Computed values

| formula | symmetry | case | method | remark | result | experiment |
|---|---|---|---|---|---|---|
| SiO2 | P6222 | +0.5% uniaxial strain along [0001] | non-SCC DFTB (tight binding) | - | E_strain 0.099 meV/atom; σ (uniaxial, tension positive) 0.491 GPa | - |
| trigonal ordered CuIn0.25Ga0.75O2 | #164 | - | PBE | - | lattice constant a 3.094 Å; lattice parameter c 23.24 Å; mass density 6.088 g/cm³; mean nearest-neighbour distance 1.915 Å | - |
| orthorhombic AgPt2YO4 | #71 | on the lattice of AgPt2BiO4 | PBE | - | average DOS within approximately ±0.2 eV of the Fermi level 0.881 states/eV per atom | - |
| monoclinic ordered Ge0.5SiSn0.5C | #8 | - | PBEsol | - | mean atomic volume 15.1 A^3/atom | - |
| trigonal ordered Cd0.25Zn0.75S | #156 | -0.75% biaxial strain in the (10-10) plane | PBE | - | mean atomic volume 21.4 A^3/atom | - |
| rock-salt LiH | - | -1.6% uniaxial strain along [111] | PET-OMAD-S (machine-learned potential) | - | mean atomic volume 7.7 A^3/atom | unstrained LiH (Fm-3m): volume = 8.45 Å³/atom (diffraction) |
| trigonal Mn3SeTe2 | #164 | - | MACE-MPA-0 (machine-learned potential) | - | elastic constant C44 30.76 GPa | - |
| HfMoN2 | P3m1 | - | PET-OMat-S (machine-learned potential) | - | formation energy per atom -0.89 eV per atom | - |
| InBi | P63/mmc | - | PBE | - | average DOS within approximately ±0.2 eV of the Fermi level 0.588 states/eV per atom | - |
| MgZnS2 | P4/mmm | - | PBE | - | mean atomic volume 17.3 A^3/atom | - |
| orthorhombic FeCoB2 | #31 | - | PBEsol | - | lattice constant a 2.987 Å; b 5.242 Å; lattice parameter c 3.932 Å; mass density 7.357 g/cm³; mean nearest-neighbour distance 1.954 Å; smallest first-neighbour distance of boron 1.812 Å | - |
| rhombohedral TiCu | #166 | - | SevenNet-l3i5 (machine-learned potential) | - | relative energy E_rel (reference: P-6m2 structure) 1.97 meV/atom | - |
| rhombohedral AgIn | #166 | +3% biaxial strain in the (0001) plane, other dimensions held | PBEsol | doubtful | E_strain 15.49 meV/atom | - |
| Sr2HfTiO6 | Pmm2 | +1.5% shear strain between [010] and [100] | SCAN | - | effective mass of electrons 1.56 m_0 | - |
| gamma′-Ni3Ga | - | - | RPBE | - | total magnetic moment per atom 0.21 μB per atom | Ni3Ga (Pm-3m): saturation moment per atom = 0.029 μB (doped with 0.1 at.% Fe; printed per Fe atom, magnetization) |
| ordered Hf0.25Zr0.75S2 | - | two-dimensional crystal | AM05 | - | hole effective mass m_h* harmonically averaged over directions 0.244 m_0 | - |
| rhombohedral PbZnSe2 | #160 | - | PBE | - | formation energy per atom -0.48 eV per atom | - |
| tetragonal LaLuAl2O6 | #121 | - | PBEsol | - | effective mass of electrons 0.71 m_0 | - |
| monoclinic ordered Mg0.5Hg1.5TiSe4 | #5 | - | PET-OMAD-S+D3(BJ) (machine-learned potential) | - | mean atomic volume 24.9 A^3/atom | - |
| monoclinic ZnAl2P2I2 | #5 | +2% biaxial strain in the (001) plane | MACE-MPA-0 (machine-learned potential) | - | E_strain 3.915 meV/atom; average of the two in-plane principal stresses (tension taken as positive) 1.051 GPa | - |
| triclinic ordered Si0.75Ge0.25O2 | #1 | - | PBEsol | - | formation energy per atom -2.51 eV per atom | - |
| trigonal ordered Mg0.25Cd0.75O | #156 | +0.5% uniaxial strain along [0001] | PET-OMAD-S (machine-learned potential) | - | mean atomic volume 15.1 A^3/atom | - |
| orthorhombic FeZnSn8 | #21 | - | PBE | - | mean atomic volume 24.5 A^3/atom | - |
| monoclinic CoIr2NiSi4 | #6 | at 12 GPa | PBE | - | lattice constant a 5.423 Å; b 2.986 Å; lattice parameter c 6.168 Å; mass density 10.21 g/cm³; mean nearest-neighbour distance 2.315 Å | - |